{"formula": "LiAlGe", "sg": "P4/nmm", "xc": "PET-OMat-S (machine-learned potential)", "bulk modulus [GPa]": 40}
{"formula": "w-BN", "sg": "P63mc", "case": "+0.75% shear strain between [11-20] and [0001]", "xc": "non-SCC DFTB (tight binding)", "hole mass (harmonic mean over directions) [m_e]": 0.801, "energy relative to the unstrained cell [meV/atom]": 0.314, "shear stress [GPa]": 2.106}
{"formula": "Ga2AlP3", "sg": "I-4m2", "xc": "PBEsol", "remark": "without LO-TO splitting", "top optical phonon [cm⁻¹]": 444}
{"formula": "tetragonal lead tungstate", "xc": "LDA", "energy of formation [eV per atom]": -2.19, "experimental value": "formation enthalpy = -1122 kJ/mol, or -1.938 eV/atom (298 K)"}
{"formula": "CaMg2Bi2", "sg": "P-3m1", "xc": "GLLB-SC", "mean electron mass [electron masses]": 0.07}
{"formula": "RhSe2", "sg": "P42/mnm", "xc": "PET-OMAD-S (machine-learned potential)", "lowest optical phonon at the zone centre (negative if imaginary) [cm⁻¹]": -117.0}
{"formula": "BePbSnSe3", "sg": "P3m1", "xc": "HSE03", "calculated band gap [eV]": 0.00}
{"formula": "rutile germanium dioxide", "xc": "GW (G0W0 from PBE)", "calculated band gap [eV]": 3.63, "experimental value": "band gap = 4.68 eV (rutile, 10 K, optical absorption)"}
{"formula": "hexagonal zinc sulfide", "xc": "revPBE+D3(BJ)", "mean electron mass [electron masses]": 0.18, "experimental value": "electron mass = 0.28 m_e (experimental value quoted from Madelung's 1992 compilation)"}
{"formula": "InAlN2", "sg": "R3m", "case": "(0001) biaxial strain, ε = +1.5%", "xc": "r²SCAN+rVV10", "calculated smallest direct gap [eV]": 1.218, "experimental value": "Al0.5In0.5N (alloy, wurtzite, P63mc): optical gap = 2.56 eV (film, sputtered on sapphire, degenerate n-type 10^20-10^21 cm-3, Burstein-Moss shifted)"}
{"formula": "B2 ruthenium aluminide", "sg": "Pm-3m", "case": "pressure: 3 GPa", "xc": "PBEsol", "volume [Å³ per atom]": 13.0, "experimental value": "RuAl (Pm-3m) at ambient pressure: volume = 13.39 Å³/atom (diffraction)"}
{"formula": "sodium iodide", "sg": "Fm-3m", "xc": "PBEsol", "calculated band gap [eV]": 3.59, "experimental value": "band gap = 5.9 eV (rock salt, mostly low-temperature values)"}
{"formula": "β-lithium antimonide", "case": "-2.25% [111] uniaxial strain, lateral dimensions fixed", "xc": "LDA (VWN)", "calculated band gap [eV]": 0.64, "experimental value": "unstrained Li3Sb (β, Fm-3m): band gap = 1.25 eV"}
{"formula": "beta-cristobalite SiO2", "sg": "I-42d", "case": "+3% biaxial strain in the (001) plane", "xc": "PBEsol", "bulk modulus [GPa]": 22, "experimental value": "unstrained SiO2 (amorphous, fused silica): bulk modulus = 38 GPa"}
{"formula": "2H-SnS2", "sg": "P-3m1", "case": "+2% biaxial strain in the (0001) plane, other dimensions held", "xc": "LDA", "calculated smallest direct gap [eV]": 1.049, "experimental value": "unstrained SnS2 (CdI2 type, P-3m1): smallest direct gap = 2.88 eV (single crystal, forbidden direct transitions, optical absorption)"}
{"formula": "In2BAsSb2", "sg": "I-4m2", "xc": "PBEsol", "bulk modulus [GPa]": 60}